DFT results

* monoclinic Pd4AuSn (#12), uniaxially strained by -0.75% along [001]: DFT (r2SCAN) volume per atom 16.1 A^3/atom
* tetragonal Nb8Cu2AlIn (#89): DFT (r2SCAN) volume per atom 17.3 A^3/atom
* LaYTl2TeS3 (Pm): PET-MAD-S 1.6 (machine-learned potential) volume per atom 30.5 A^3/atom
* triclinic W2O2I7Br (#1): r2SCAN+rVV10 volume per atom 30.4 A^3/atom
* monoclinic La6P2Se3S (#5): DFT-PBEsol volume per atom 26.6 A^3/atom
* hexagonal LaPdP (#194): AM05 volume per atom 20.4 A^3/atom
* trigonal RbCu3O2 (#164): AM05 volume per atom 19.5 A^3/atom
* rhombohedral B2PSb (#160): DFT-PBEsol volume per atom 14.6 A^3/atom
* monoclinic MgMoSe4 (#15), under biaxial strain of -1.5% in the (010) plane: r2SCAN+rVV10 volume per atom 24.2 A^3/atom
* AgBC4N4 (P-43m), -3% uniaxial strain along [001]: DFT-PBEsol volume per atom 18.4 A^3/atom
* zinc-blende manganous oxide: rigid-ion Morse (force field) volume per atom 14.0 A^3/atom [experiment: MnO (Fm-3m): volume 10.99 Å³/atom (diffraction)]
* monoclinic Y2ScRh3Ni6 (#12): r2SCAN+rVV10 volume per atom 14.2 A^3/atom